Relaxed structures from a DFT study of Pd on As's site in As2Se3 (P21/c)

They can include metastable forms and reference structures, such as a clean host or a free molecule. Learned potentials proposed many of the starting structures, and made any amorphous part.

A periodic cell (As23PdSe36, atomic moments summing to 0.7 μB), relaxed in r2SCAN+rVV10 with forces of up to 0.17 eV/Å left:
60
Lattice="0 9.9959 0 0.1042 0 12.0943 12.9675 0 0.0064" pbc="T T T"
As 3.75 6.745 0.131
As 8.105 6.779 0.137
As 12.415 6.775 0.121
Se 0.078 8.853 1.121
Se 4.414 8.794 1.178
Se 8.752 8.83 1.176
Se 1.797 2.004 1.363
Se 6.302 1.969 1.461
Se 10.642 2.067 1.532
Se 2.207 5.942 1.838
Se 6.592 5.916 1.848
Se 10.898 5.961 1.862
As 1.634 8.073 2.821
As 5.973 8.012 2.854
As 10.332 8.077 2.861
As 0.51 2.997 3.177
As 4.93 2.96 3.244
As 9.191 3.032 3.243
Se 8.589 0.883 4.198
Se 12.938 0.872 4.178
Se 4.342 0.853 4.256
Se 0.254 7.019 4.544
Se 4.593 6.972 4.579
Se 8.944 7.014 4.576
Se 2.168 3.76 4.8
Se 6.47 3.777 4.93
Se 10.717 3.737 4.963
As 2.749 1.724 5.914
As 7.162 1.705 5.951
As 11.435 1.663 5.954
As 1.665 8.213 6.164
As 6.008 8.181 6.179
As 10.358 8.213 6.183
Se 2.301 6.149 7.205
Se 11.001 6.166 7.238
Se 6.696 6.16 7.263
Se 4.145 2.927 7.536
Se 12.714 2.857 7.589
Se 8.65 2.964 7.611
Se 4.497 9.019 7.895
Se 0.176 9.074 7.892
Se 8.826 9.091 7.884
As 3.86 6.914 8.888
As 8.254 6.984 8.922
As 12.555 6.963 8.915
Pd 10.928 2.102 9.139
As 2.71 1.956 9.266
As 7.166 1.966 9.287
Se 2.141 4.08 10.237
Se 6.568 4.052 10.296
Se 10.705 4.351 10.411
Se 2.481 7.973 10.601
Se 6.817 8.001 10.619
Se 11.136 8.009 10.606
Se 9.089 1.321 10.712
Se 12.649 1.292 10.725
Se 4.317 1.166 10.914
As 0.48 3.256 11.851
As 4.985 3.195 11.975
As 9.337 3.357 12.067

A periodic cell (As23PdSe36, charge +2, atomic moments summing to 0.7 μB), relaxed in r2SCAN+rVV10 with forces of up to 0.14 eV/Å left:
60
Lattice="0 9.9959 0 0.1042 0 12.0943 12.9675 0 0.0064" pbc="T T T"
As 9.268 3.593 0.025
As 3.712 6.787 0.179
As 7.973 6.783 0.194
As 12.553 6.51 0.396
Se 12.919 8.767 1.081
Se 8.747 8.799 1.206
Se 4.352 8.858 1.194
Se 1.794 1.959 1.268
Se 6.393 2.048 1.421
Se 10.677 2.173 1.438
Se 6.456 5.967 1.91
Se 2.216 6.011 1.958
Se 10.892 5.84 2.06
As 1.581 8.176 2.83
As 10.299 8.029 2.909
As 5.898 8.094 2.896
As 0.533 2.981 3.119
As 5.059 3.042 3.225
As 9.239 3.039 3.253
Se 12.97 0.828 4.075
Se 8.645 0.863 4.13
Se 4.515 0.923 4.247
Se 0.241 7.094 4.583
Se 4.495 7.08 4.62
Se 2.191 3.746 4.739
Se 8.897 7.025 4.656
Se 6.655 3.798 4.894
Se 10.816 3.672 4.973
As 11.43 1.518 5.835
As 2.856 1.738 5.855
As 7.245 1.688 5.91
As 10.373 8.175 6.247
As 1.615 8.29 6.226
As 5.921 8.263 6.231
Se 11.054 6.068 7.203
Se 2.242 6.178 7.214
Se 6.585 6.215 7.267
Se 4.233 2.978 7.466
Se 12.707 2.646 7.574
Se 8.704 3.048 7.601
Se 0.097 8.997 8.041
Se 4.407 9.061 7.967
Se 8.862 9.067 7.956
As 12.755 6.722 8.788
As 3.804 6.938 8.941
As 8.131 6.997 8.944
Pd 10.758 2.209 9.056
As 2.867 1.955 9.206
As 7.152 2.095 9.267
Se 2.174 4.051 10.186
Se 6.538 4.178 10.261
Se 10.75 4.543 10.306
Se 12.598 1.376 10.463
Se 2.377 7.952 10.65
Se 9.081 1.551 10.739
Se 11.03 7.096 10.707
Se 6.747 8.048 10.666
Se 4.443 1.205 10.882
As 0.527 3.233 11.783
As 5.017 3.255 11.965

A periodic cell (As23PdSe36, charge -1), relaxed in r2SCAN+rVV10 with forces of up to 0.16 eV/Å left:
60
Lattice="0 9.9959 0 0.1042 0 12.0943 12.9675 0 0.0064" pbc="T T T"
As 3.75 6.712 0.132
As 8.117 6.798 0.136
As 12.359 6.78 0.108
Se 0.105 8.837 1.123
Se 4.392 8.773 1.174
Se 8.726 8.863 1.182
Se 1.813 1.983 1.419
Se 6.283 1.947 1.463
Se 10.685 2.112 1.523
Se 2.192 5.894 1.819
Se 6.604 5.932 1.85
Se 10.849 6 1.864
As 1.626 8.019 2.825
As 5.959 8.017 2.856
As 10.318 8.131 2.86
As 4.868 2.94 3.208
As 0.501 2.987 3.204
As 9.256 3.058 3.245
Se 4.275 0.84 4.225
Se 8.613 0.929 4.204
Se 12.937 0.885 4.256
Se 0.236 6.993 4.552
Se 4.593 6.967 4.581
Se 8.934 7.063 4.574
Se 2.172 3.777 4.809
Se 6.403 3.776 4.888
Se 10.755 3.759 4.996
As 2.734 1.741 5.923
As 7.117 1.73 5.927
As 11.483 1.73 6.089
As 1.659 8.186 6.162
As 6.008 8.172 6.185
As 10.333 8.273 6.19
Se 2.296 6.127 7.221
Se 10.961 6.208 7.234
Se 6.712 6.146 7.255
Se 4.169 2.911 7.534
Se 8.597 2.95 7.552
Se 12.789 2.979 7.661
Se 4.492 9.005 7.896
Se 0.186 9.094 7.868
Se 8.783 9.132 7.873
As 3.87 6.889 8.885
As 8.268 7.002 8.913
As 12.513 6.995 8.912
As 2.697 1.923 9.237
As 7.264 1.915 9.29
Pd 11.119 2.172 9.289
Se 2.163 4.035 10.249
Se 6.581 3.99 10.291
Se 10.505 4.515 10.323
Se 2.481 7.934 10.598
Se 6.81 7.997 10.615
Se 11.127 8.075 10.603
Se 12.846 1.096 10.728
Se 9.232 1.341 10.707
Se 4.292 1.12 10.899
As 0.492 3.107 11.823
As 4.978 3.143 11.946
As 9.329 3.418 12.018

A periodic cell (As23PdSe36, charge -2, atomic moments summing to 0.7 μB), relaxed in r2SCAN+rVV10 with forces of up to 0.16 eV/Å left:
60
Lattice="0 9.9959 0 0.1042 0 12.0943 12.9675 0 0.0064" pbc="T T T"
As 3.704 6.715 0.134
As 12.259 6.726 0.073
As 8.119 6.828 0.128
Se 4.356 8.784 1.169
Se 8.721 8.902 1.169
Se 12.964 8.868 1.156
Se 2.007 1.952 1.39
Se 6.302 1.986 1.431
Se 10.681 1.999 1.581
Se 2.152 5.917 1.806
Se 6.602 5.954 1.837
Se 10.767 6.015 1.857
As 5.942 8.043 2.835
As 1.524 8.073 2.799
As 10.316 8.169 2.854
As 0.614 2.879 3.13
As 4.855 2.954 3.182
As 9.25 2.988 3.279
Se 0.059 0.786 4.16
Se 4.33 0.851 4.229
Se 8.572 0.879 4.257
Se 0.193 6.988 4.554
Se 4.578 6.99 4.566
Se 8.901 7.071 4.556
Se 2.216 3.764 4.757
Se 6.415 3.803 4.867
Se 10.792 3.688 4.969
As 2.737 1.741 5.902
As 7.104 1.79 5.948
As 11.572 1.674 6.107
As 1.61 8.188 6.149
As 5.989 8.177 6.184
As 10.298 8.254 6.177
Se 2.259 6.136 7.215
Se 10.907 6.193 7.237
Se 6.682 6.144 7.259
Se 4.143 2.933 7.518
Se 12.916 2.974 7.507
Se 8.713 2.937 7.567
Se 4.454 9.012 7.884
Se 0.136 9.087 7.869
Se 8.764 9.108 7.884
As 3.824 6.904 8.889
As 8.226 6.993 8.928
As 12.442 7.002 8.916
Pd 11.125 2.205 9.052
As 2.685 1.959 9.242
As 7.305 1.993 9.295
Se 2.168 4.081 10.234
Se 6.622 4.057 10.312
Se 9.276 1.407 10.642
Se 2.437 7.952 10.601
Se 6.786 8.018 10.617
Se 11.069 8.108 10.595
Se 12.84 1.221 10.744
Se 11.038 4.459 10.685
Se 4.35 1.174 10.855
As 0.548 3.149 11.876
As 4.984 3.197 11.941
As 9.48 3.376 12.085

A periodic cell (As23PdSe36, charge -2, atomic moments summing to 0.7 μB), relaxed in r2SCAN+rVV10 with forces of up to 0.11 eV/Å left:
60
Lattice="0 9.9959 0 0.1042 0 12.0943 12.9675 0 0.0064" pbc="T T T"
As 3.683 6.7 0.131
As 12.241 6.701 0.068
As 8.104 6.803 0.123
Se 8.701 8.887 1.148
Se 4.342 8.769 1.159
Se 12.936 8.852 1.158
Se 2.018 1.927 1.386
Se 6.305 1.967 1.412
Se 10.681 1.968 1.557
Se 2.131 5.902 1.801
Se 6.581 5.928 1.826
Se 10.751 5.983 1.848
As 5.925 8.022 2.823
As 1.502 8.066 2.793
As 10.292 8.142 2.834
As 0.616 2.857 3.119
As 4.847 2.936 3.156
As 9.252 2.956 3.259
Se 0.057 0.773 4.162
Se 4.329 0.839 4.218
Se 8.564 0.852 4.241
Se 0.172 6.979 4.546
Se 8.878 7.05 4.542
Se 4.555 6.975 4.555
Se 2.22 3.752 4.741
Se 6.407 3.781 4.837
Se 10.78 3.681 4.953
As 2.736 1.735 5.897
As 7.067 1.759 5.92
As 11.572 1.683 6.119
As 1.586 8.179 6.142
As 5.965 8.166 6.171
As 10.279 8.227 6.164
Se 2.237 6.129 7.212
Se 6.653 6.135 7.246
Se 10.889 6.17 7.231
Se 4.149 2.926 7.507
Se 8.618 2.928 7.499
Se 12.953 2.975 7.486
Se 4.431 8.998 7.875
Se 0.105 9.071 7.861
Se 8.743 9.08 7.871
As 3.803 6.891 8.885
As 8.202 6.97 8.92
As 12.424 6.982 8.912
Pd 11.207 2.182 9.04
As 2.687 1.945 9.228
As 7.298 1.953 9.277
Se 2.174 4.069 10.22
Se 6.62 4.021 10.291
Se 9.313 1.392 10.576
Se 2.415 7.937 10.598
Se 6.769 7.993 10.613
Se 11.049 8.086 10.592
Se 12.877 1.186 10.743
Se 11.069 4.429 10.671
Se 4.341 1.149 10.845
As 0.57 3.124 11.871
As 4.983 3.173 11.925
As 9.491 3.34 12.05

A periodic cell (As23PdSe36, charge -3), relaxed in r2SCAN+rVV10 with forces of up to 0.18 eV/Å left:
60
Lattice="0 9.9959 0 0.1042 0 12.0943 12.9675 0 0.0064" pbc="T T T"
As 3.696 6.701 0.127
As 8.079 6.849 0.075
Se 0.024 8.74 1.148
Se 8.665 8.917 1.134
Se 4.326 8.762 1.175
Se 6.267 1.901 1.552
Se 10.812 1.668 1.73
Se 2.045 1.862 1.692
Se 2.151 5.821 1.788
Se 6.573 5.921 1.787
Se 10.659 5.931 1.773
As 1.509 7.942 2.807
As 5.926 8 2.821
As 10.264 8.097 2.779
As 4.758 2.888 3.228
As 9.33 2.871 3.218
As 0.603 2.89 3.288
Se 8.54 0.87 4.326
Se 4.252 0.849 4.405
Se 12.984 0.888 4.53
Se 4.542 6.976 4.548
Se 8.848 7.08 4.495
Se 0.137 6.931 4.554
Se 6.379 3.827 4.811
Se 10.77 3.757 4.928
Se 2.198 3.855 4.875
As 7.02 1.85 5.966
As 2.727 1.873 6.081
As 10.268 8.353 6.069
As 1.509 8.224 6.159
As 5.937 8.202 6.154
As 11.469 1.828 6.274
Se 10.73 6.268 7.148
Se 2.193 6.167 7.249
Se 6.646 6.179 7.212
Se 8.429 3.091 7.53
Se 4.19 3.077 7.626
Se 12.774 3.141 7.743
Se 8.693 9.192 7.747
Se 12.978 9.133 7.766
Se 4.405 9.041 7.857
As 8.205 7.088 8.848
As 12.268 6.825 8.914
As 3.792 6.919 8.862
As 2.692 2.015 9.308
As 7.242 1.977 9.336
Pd 11.646 2.793 10.077
Se 10.747 5.032 10.163
Se 2.26 4.081 10.435
Se 9.179 1.152 10.546
Se 6.682 4.008 10.485
Se 2.407 7.922 10.602
Se 6.731 8.041 10.566
Se 11.077 8.18 10.582
Se 0.24 1.001 10.836
Se 4.33 1.136 10.904
As 9.998 2.97 11.889
As 0.598 2.999 11.955
As 5.001 3.122 12.028
As 12.266 6.635 12.077

A periodic cell (As23PdSe36, charge -1), relaxed in r2SCAN+rVV10 with forces of up to 0.12 eV/Å left:
60
Lattice="0 9.9959 0 0.1042 0 12.0943 12.9675 0 0.0064" pbc="T T T"
As 3.699 6.679 0.18
As 8.042 6.822 0.155
As 12.307 6.79 0.163
Se 0.078 8.842 1.171
Se 4.321 8.754 1.208
Se 8.64 8.895 1.187
Se 1.853 1.907 1.517
Se 6.34 1.943 1.472
Se 10.694 2.225 1.52
Se 2.126 5.862 1.857
Se 6.564 5.927 1.878
Se 10.779 6.021 1.906
As 1.571 7.988 2.875
As 5.899 8.014 2.881
As 10.239 8.172 2.864
As 4.867 2.927 3.184
As 0.541 2.973 3.262
As 9.304 3.133 3.286
Se 4.275 0.833 4.225
Se 8.674 0.983 4.195
Se 12.925 0.913 4.38
Se 0.165 6.978 4.594
Se 4.537 6.959 4.607
Se 8.867 7.13 4.597
Se 2.233 3.781 4.832
Se 6.376 3.799 4.861
Se 10.826 3.852 5.017
As 7.085 1.744 5.876
As 2.784 1.751 5.959
As 11.497 1.845 6.198
As 1.599 8.169 6.197
As 5.93 8.185 6.208
As 10.269 8.34 6.213
Se 2.216 6.108 7.271
Se 6.666 6.166 7.264
Se 10.856 6.264 7.262
Se 4.253 2.914 7.54
Se 8.489 2.977 7.485
Se 12.873 3.084 7.733
Se 4.411 8.985 7.927
Se 0.117 9.071 7.889
Se 8.7 9.169 7.896
As 3.81 6.857 8.915
As 8.194 7.04 8.935
As 12.425 6.975 8.951
As 2.774 1.899 9.237
As 7.327 1.896 9.292
Pd 11.391 2.33 9.59
Se 10.41 4.525 10.122
Se 2.253 3.99 10.299
Se 6.608 3.963 10.306
Se 2.435 7.894 10.642
Se 6.725 8.012 10.642
Se 0.127 0.937 10.698
Se 9.319 1.397 10.742
Se 11.058 8.059 10.656
Se 4.359 1.082 10.9
As 0.572 2.965 11.827
As 5.008 3.107 11.96
As 9.315 3.503 11.977

A periodic cell (As23PdSe36, charge -2, atomic moments summing to 0.7 μB), relaxed in r2SCAN+rVV10 with forces of up to 0.11 eV/Å left:
60
Lattice="0 9.9959 0 0.1042 0 12.0943 12.9675 0 0.0064" pbc="T T T"
As 3.691 6.713 0.123
As 12.224 6.722 0.06
As 8.06 6.861 0.08
Se 0.06 8.761 1.148
Se 8.637 8.926 1.145
Se 4.312 8.769 1.181
Se 6.3 1.928 1.536
Se 10.812 1.744 1.698
Se 1.976 1.856 1.665
Se 2.154 5.825 1.798
Se 6.558 5.938 1.79
Se 10.693 5.972 1.803
As 1.538 7.928 2.839
As 5.905 8.009 2.833
As 10.229 8.125 2.802
As 4.819 2.925 3.22
As 9.332 2.908 3.221
As 0.554 2.904 3.314
Se 4.254 0.864 4.34
Se 8.561 0.877 4.287
Se 12.964 0.863 4.493
Se 8.84 7.088 4.516
Se 0.131 6.928 4.555
Se 4.529 6.965 4.557
Se 6.402 3.828 4.826
Se 2.181 3.841 4.871
Se 10.763 3.762 4.953
As 7.041 1.817 5.94
As 2.741 1.844 6.041
As 10.266 8.34 6.096
As 1.515 8.195 6.169
As 5.917 8.2 6.157
As 11.467 1.815 6.255
Se 6.63 6.183 7.225
Se 10.741 6.257 7.175
Se 2.181 6.141 7.256
Se 8.468 3.062 7.501
Se 4.208 3.043 7.6
Se 12.767 3.085 7.764
Se 12.982 9.084 7.806
Se 8.685 9.191 7.767
Se 4.384 9.03 7.858
As 12.297 6.839 8.922
As 3.782 6.912 8.869
As 8.178 7.094 8.862
As 2.745 1.998 9.294
As 7.318 1.972 9.32
Pd 11.505 2.696 10.017
Se 10.649 4.937 10.124
Se 6.719 3.997 10.449
Se 2.247 4.056 10.415
Se 9.334 1.203 10.518
Se 2.404 7.934 10.601
Se 6.72 8.07 10.578
Se 11.075 8.144 10.6
Se 0.179 1.003 10.835
Se 4.373 1.144 10.902
As 9.889 3.081 11.922
As 0.645 2.968 11.987
As 5.034 3.143 12.009

A periodic cell (As47PdSe72, charge +2, atomic moments summing to 0.7 μB), relaxed in r2SCAN+rVV10:
120
Lattice="0.1042 9.9959 12.0943 -0.1042 9.9959 -12.0943 -12.9675 9.9959 -0.0064" pbc="T T T"
Se -2.452 11.991 -10.686
Se -6.401 15.924 -10.273
As -11.348 18.045 -9.281
As -3.865 12.989 -8.96
Se -0.099 10.846 -7.969
Se -4.483 10.859 -7.985
Se -12.733 17.018 -7.545
Se -8.421 17.023 -7.547
Se -2.303 13.722 -7.267
Se -6.534 13.782 -7.243
As -5.881 11.706 -6.22
As -1.637 11.653 -6.232
As -10.309 21.732 -6.226
As -2.673 8.236 -5.952
As -7.02 18.245 -5.955
As -11.343 18.255 -5.944
Se -1.994 16.095 -4.95
Se -2.062 6.192 -4.874
Se -10.706 16.191 -4.906
Se -6.402 16.186 -4.887
Se -0.362 12.851 -4.579
Se -8.881 12.969 -4.629
Se -4.375 12.973 -4.578
Se -8.935 22.969 -4.618
Se -4.188 9.122 -4.235
Se -12.857 19.102 -4.225
Se -8.516 19.086 -4.218
Se -4.162 19.059 -4.206
As -0.3 16.742 -3.348
As -4.799 7.019 -3.216
As -0.472 6.986 -3.23
As -9.137 16.97 -3.234
As -4.846 16.971 -3.224
Pd -2.131 12.181 -3.013
As -10.279 11.954 -2.898
As -5.862 12.018 -2.865
As -10.352 21.98 -2.886
As -5.994 21.97 -2.873
Se -2.244 4.087 -1.893
Se -10.896 14.057 -1.897
Se -6.518 14.098 -1.878
Se -10.943 24.096 -1.903
Se -2.261 14.415 -1.813
Se -6.2 8.043 -1.488
Se -1.902 7.973 -1.507
Se -1.936 17.21 -1.457
Se -10.549 17.99 -1.513
Se -6.237 17.98 -1.482
Se -0.442 11.361 -1.419
Se -3.918 11.462 -1.431
Se -8.666 11.176 -1.259
Se -0.082 1.16 -1.249
Se -8.757 21.199 -1.231
Se -4.41 21.179 -1.221
As -3.753 3.239 -0.171
As -12.405 13.199 -0.173
As -8.079 13.223 -0.176
As -8.094 23.241 -0.157
As -12.525 23.259 -0.238
As -3.688 13.485 -0.039
As -4.8 6.791 0.091
As -0.501 6.757 0.091
As -4.879 16.733 0.139
As -9.162 16.762 0.093
As -9.12 26.74 0.106
As -0.33 16.522 0.293
Se -4.165 8.847 1.144
Se -12.848 18.841 1.087
Se -8.506 18.817 1.147
Se -12.86 28.723 1.111
Se -8.5 8.812 1.156
Se -4.141 18.766 1.158
Se -11.106 21.986 1.33
Se -10.987 11.983 1.409
Se -6.67 12.013 1.423
Se -6.672 21.996 1.415
Se -2.347 12.119 1.464
Se -2.005 5.936 1.831
Se -10.677 15.955 1.829
Se -6.382 15.907 1.865
Se -10.587 25.906 1.876
Se -1.956 15.821 1.97
As -6.91 8.035 2.815
As -2.586 8.056 2.818
As -6.961 18.03 2.835
As -2.577 17.993 2.835
As -11.265 18.093 2.778
As -12.412 12.976 3.143
As -12.44 22.992 3.135
As -8.068 13.015 3.166
As -3.787 13.051 3.237
As -8.028 22.994 3.181
Se -0.075 10.885 4.143
Se -8.679 10.897 4.152
Se -4.369 10.905 4.165
Se -8.608 20.882 4.188
Se -12.652 17.057 4.521
Se -3.97 7.022 4.56
Se -8.367 17.031 4.579
Se -4.004 17.014 4.57
Se -10.861 13.785 4.813
Se -6.518 13.795 4.849
Se -10.821 23.763 4.771
Se -2.198 13.79 4.891
As -5.875 11.737 5.903
As -1.552 11.715 5.899
As -10.171 21.732 5.869
As -2.547 8.208 6.17
As -11.279 18.276 6.154
As -6.945 18.251 6.161
Se -10.601 16.193 7.157
Se -6.271 16.209 7.223
Se -0.126 12.939 7.471
Se -4.479 12.976 7.491
Se -8.451 19.082 7.895
Se -12.786 18.997 7.961
As -9.037 16.957 8.869
As -1.558 11.969 9.2
Se -6.486 14.091 10.213
Se -10.465 17.932 10.607

A periodic cell (As47PdSe72, charge -1), relaxed in r2SCAN+rVV10:
120
Lattice="0.1042 9.9959 12.0943 -0.1042 9.9959 -12.0943 -12.9675 9.9959 -0.0064" pbc="T T T"
Se -2.406 12.046 -10.643
Se -6.449 15.907 -10.252
As -11.424 17.996 -9.272
As -3.795 13.044 -8.899
Se -12.961 20.857 -7.984
Se -4.43 10.902 -7.947
Se -12.799 16.982 -7.518
Se -8.421 16.975 -7.51
Se -2.226 13.71 -7.192
Se -6.492 13.796 -7.171
As -1.53 11.622 -6.192
As -10.283 21.745 -6.185
As -5.781 11.737 -6.142
As -2.708 8.236 -5.893
As -11.382 18.208 -5.938
As -7.019 18.212 -5.923
Se -10.698 16.164 -4.882
Se -2.095 6.177 -4.846
Se -6.351 16.195 -4.816
Se -2.095 16.212 -4.844
Se -8.83 12.975 -4.6
Se -8.921 22.973 -4.562
Se -0.292 12.805 -4.548
Se -4.243 12.956 -4.499
Se -4.228 9.087 -4.169
Se -12.878 19.06 -4.214
Se -8.545 19.072 -4.219
Se -4.243 19.137 -4.23
As -0.497 6.948 -3.201
As -4.854 6.973 -3.182
As -9.144 16.966 -3.208
As -4.777 17.038 -3.163
As -0.563 17.055 -3.163
Pd -2.063 12.016 -3.061
As -10.226 11.983 -2.869
As -5.731 11.986 -2.813
As -10.367 21.98 -2.84
As -5.984 21.996 -2.831
Se -10.798 14.105 -1.877
Se -10.969 24.087 -1.862
Se -2.204 4.11 -1.845
Se -6.381 14.074 -1.821
Se -1.914 7.948 -1.484
Se -6.251 8.002 -1.463
Se -2.12 14.504 -1.465
Se -10.553 17.991 -1.49
Se -6.21 18.031 -1.45
Se -1.934 18.171 -1.471
Se -0.363 11.227 -1.441
Se -3.826 11.336 -1.412
Se -0.02 1.234 -1.163
Se -8.626 11.199 -1.225
Se -8.75 21.197 -1.187
Se -4.387 21.216 -1.183
As -12.651 23.192 -0.277
As -7.984 13.237 -0.158
As -3.723 3.269 -0.13
As -12.31 13.287 -0.145
As -8.112 23.228 -0.105
As -3.59 13.392 -0.041
As -4.843 6.776 0.122
As -0.508 6.768 0.128
As -0.654 16.747 0.08
As -9.155 16.779 0.123
As -9.207 26.725 0.128
As -4.781 16.831 0.156
Se -4.195 8.839 1.149
Se -12.831 18.849 1.114
Se -8.545 8.781 1.187
Se -8.518 18.827 1.185
Se -4.195 18.887 1.239
Se -12.89 28.8 1.19
Se -10.902 12.055 1.425
Se -11.107 21.947 1.369
Se -6.628 11.989 1.454
Se -2.26 12.014 1.538
Se -6.652 22.012 1.468
Se -10.679 15.947 1.844
Se -6.324 15.938 1.843
Se -10.74 25.872 1.81
Se -2.028 5.944 1.854
Se -2.125 15.971 1.858
As -6.954 8.018 2.844
As -2.626 8.068 2.83
As -11.287 18.075 2.82
As -6.952 18.033 2.855
As -2.602 18.096 2.892
As -12.398 22.975 3.127
As -12.331 13.005 3.172
As -8.037 13.004 3.185
As -3.705 13.006 3.226
As -7.982 23 3.253
Se -8.627 10.896 4.198
Se -4.318 10.901 4.243
Se -0.012 10.899 4.226
Se -8.556 20.884 4.252
Se -12.683 17.03 4.543
Se -4.006 7.023 4.56
Se -8.354 17.012 4.579
Se -4.019 17.043 4.6
Se -10.775 13.804 4.847
Se -10.786 23.767 4.789
Se -6.479 13.808 4.854
Se -2.169 13.814 4.906
As -5.854 11.768 5.937
As -1.504 11.767 5.946
As -10.14 21.753 5.9
As -2.617 8.256 6.163
As -11.289 18.241 6.159
As -6.964 18.235 6.187
Se -10.705 16.192 7.244
Se -6.316 16.188 7.242
Se -4.471 13.011 7.538
Se -0.088 13 7.528
Se -12.799 19.132 7.869
Se -8.495 19.072 7.895
As -9.11 16.961 8.9
As -1.487 11.992 9.258
Se -6.485 14.105 10.276
Se -10.48 17.993 10.634

A periodic cell (As47PdSe72, charge +1), relaxed in r2SCAN+rVV10:
120
Lattice="0.1042 9.9959 12.0943 -0.1042 9.9959 -12.0943 -12.9675 9.9959 -0.0064" pbc="T T T"
Se -2.491 11.987 -10.668
Se -6.464 15.928 -10.258
As -11.387 18.055 -9.259
As -3.897 12.997 -8.951
Se -0.117 10.847 -7.95
Se -4.52 10.868 -7.972
Se -12.776 17.026 -7.531
Se -8.467 17.023 -7.54
Se -2.347 13.711 -7.241
Se -6.567 13.79 -7.219
As -1.669 11.641 -6.221
As -5.911 11.715 -6.202
As -10.328 21.731 -6.213
As -2.724 8.234 -5.929
As -11.39 18.253 -5.919
As -7.074 18.251 -5.939
Se -2.023 16.102 -4.952
Se -2.107 6.186 -4.869
Se -10.735 16.186 -4.901
Se -6.434 16.196 -4.887
Se -0.392 12.827 -4.561
Se -8.921 12.973 -4.61
Se -4.417 12.979 -4.551
Se -8.962 22.966 -4.594
Se -4.25 9.105 -4.214
Se -12.911 19.081 -4.203
Se -8.572 19.078 -4.201
Se -4.201 19.063 -4.196
As -0.341 16.738 -3.338
As -4.852 6.994 -3.204
As -0.521 6.961 -3.211
As -9.181 16.959 -3.214
As -4.88 16.97 -3.215
Pd -2.163 12.156 -2.995
As -10.318 11.955 -2.885
As -10.377 21.968 -2.868
As -6.034 21.968 -2.865
As -5.896 12.025 -2.848
Se -2.265 4.08 -1.872
Se -10.931 14.057 -1.876
Se -6.543 14.105 -1.861
Se -10.958 24.086 -1.882
Se -2.276 14.401 -1.805
Se -6.245 8.028 -1.479
Se -1.943 7.961 -1.496
Se -10.594 17.983 -1.502
Se -6.271 17.981 -1.478
Se -0.478 11.343 -1.395
Se -3.966 11.46 -1.399
Se -1.972 17.192 -1.442
Se -0.12 1.155 -1.227
Se -8.71 11.186 -1.237
Se -8.792 21.195 -1.2
Se -4.454 21.177 -1.207
As -3.787 3.232 -0.162
As -12.444 13.195 -0.157
As -8.108 13.233 -0.168
As -12.561 23.248 -0.234
As -8.131 23.238 -0.14
As -3.716 13.487 -0.027
As -4.849 6.787 0.115
As -0.542 6.758 0.111
As -9.207 16.763 0.112
As -9.168 26.737 0.129
As -4.923 16.741 0.153
As -0.361 16.521 0.317
Se -4.204 8.849 1.146
Se -12.878 18.845 1.091
Se -8.545 18.821 1.149
Se -12.884 28.724 1.115
Se -8.54 8.815 1.154
Se -4.164 18.774 1.157
Se -11.167 21.972 1.348
Se -11.028 11.985 1.432
Se -6.684 12.031 1.425
Se -6.709 22 1.444
Se -2.375 12.122 1.484
Se -2.05 5.939 1.847
Se -10.725 15.96 1.845
Se -6.426 15.923 1.875
Se -10.644 25.911 1.899
Se -1.998 15.829 1.987
As -6.961 8.047 2.826
As -2.63 8.066 2.826
As -11.303 18.103 2.794
As -6.998 18.057 2.843
As -2.616 18.005 2.851
As -12.482 22.997 3.144
As -12.441 12.983 3.165
As -8.102 13.019 3.173
As -3.803 13.073 3.247
As -8.052 23.012 3.204
Se -8.69 10.898 4.165
Se -4.381 10.927 4.181
Se -0.095 10.888 4.16
Se -8.635 20.899 4.21
Se -12.687 17.059 4.535
Se -4.012 7.035 4.568
Se -4.044 17.019 4.574
Se -8.403 17.058 4.576
Se -10.879 13.783 4.834
Se -10.869 23.767 4.79
Se -6.557 13.807 4.856
Se -2.217 13.797 4.913
As -1.578 11.722 5.91
As -5.904 11.752 5.907
As -10.209 21.741 5.88
As -2.588 8.217 6.181
As -11.32 18.273 6.174
As -6.987 18.261 6.177
Se -10.632 16.191 7.169
Se -6.32 16.21 7.216
Se -0.158 12.943 7.496
Se -4.517 12.986 7.509
Se -8.506 19.084 7.906
Se -12.834 18.997 7.975
As -9.075 16.955 8.886
As -1.59 11.963 9.213
Se -6.512 14.087 10.236
Se -10.508 17.927 10.618
